YCo4Si (P-6m2) | DFT-PBEsol | mean density of states in a window of roughly ±0.4 eV centred on E_F: 1.152 states/eV per atom | spin polarisation in the vicinity of the Fermi level: -54.09 % | largest local spin magnetic moment μ_spin: 1.472 μ_B; vs expt.: YCo4Si (hexagonal CaCu5-type, P6/mmm): ordered moment = 0.56 μB (for Co, 5 K, powder neutron diffraction)
SrSi2 (R-3m) | DFT-PBE | mean density of states in a window of roughly ±0.4 eV centred on E_F: 0.210 states/eV per atom
Ti3GaBe2 (P-3m1, #164), neutral point defect Be_{Ti} (next to 6 Be, 2 Ga and 6 Ti), supercell size: 36 atoms | DFT-PBE | mean density of states in a window of roughly ±0.4 eV centred on E_F: 0.652 states/eV per atom
Au3Sb4Sn2 (P-3m1, #164) | DFT-PBEsol | mean density of states in a window of roughly ±0.4 eV centred on E_F: 0.368 states/eV per atom
Co7Fe9 (Pm-3m, #221), point defect Zn_{Co} (site 3 of 3), sublattice concentration 1/14 | DFT-PBE | mean density of states in a window of roughly ±0.4 eV centred on E_F: 0.622 states/eV per atom | spin polarisation in the vicinity of the Fermi level: -43.62 % | total magnetization of the cell: 71.49 μ_B | largest local spin magnetic moment μ_spin: 2.789 μ_B
PbZr3Hf2 (P-6m2, #187), point defect Ti_{Zr} (next to 6 Hf and 6 Zr), doped with 8.33% titanium | DFT-PBE | mean density of states in a window of roughly ±0.4 eV centred on E_F: 0.918 states/eV per atom
Al3In3N4As2 (P3m1, #156) | revTPSS | mean density of states in a window of roughly ±0.4 eV centred on E_F: 0.065 states/eV per atom
PtSnSe4 (P-3m1, #164) | SCAN | mean density of states in a window of roughly ±0.4 eV centred on E_F: 0.161 states/eV per atom